| Crystal | Space group | System | experiment | Theory | Cell volume per atom [Å³ per atom] |
|---|---|---|---|---|---|
| Pb2MgSe3 | Immm | - | - | SCAN+rVV10 | 26 |
| InAu6Sr2 | Fm-3m | - | - | MS1 | 24 |
| Mn4CrNb5 | P4/mmm | -3% biaxial strain in the (001) plane | - | PBEsol | 13 |
| ordered Ga0.75Al0.25Se0.625S0.375 | P3m1 | at 1 GPa | - | rev-vdW-DF2 | 23 |
| Nb3Au2 | I4/mmm | +3% uniaxial strain along [001] | unstrained Nb3Au2 (I4/mmm): volume = 17.34 Å³/atom (diffraction) | PET-OMAD-S (machine-learned potential) | 17 |
| Ca2Sn3O8 | C2/m | - | - | revTPSS | 14 |
| Zn3GeS4 | Pmm2 | - | - | HSE06 | 22 |
| Bi2SnZn | Pmmn | -1% uniaxial strain along [001] | - | r2SCAN | 27 |
| Zr6N | P-31m | +1% uniaxial strain along [11-20] | - | PBEsol | 20 |
| Ba3Sr2CdO6 | C2 | - | - | MACE-MPA-0+D3(BJ) (machine-learned potential) | 19 |
| Co2AgSbTe4 | I-42m | - | - | SevenNet-l3i5 (machine-learned potential) | 29 |
| GaAgTi | P63/mmc | - | - | PBEsol | 16 |
| Fe5VS8 | Pm | -1.6% biaxial strain in the (001) plane | - | CHGNet 0.3.0 (machine-learned potential) | 16 |
| Ce2N2Cl5 | Cmmm | - | - | PBEsol | 26 |
| BiInRb2Cl6 | Fm-3m | - | - | LDA | 33 |
| orthorhombic silicon disulfide | - | - | volume = 24.96 Å³/atom (diffraction) | HSE06+D3 | 26 |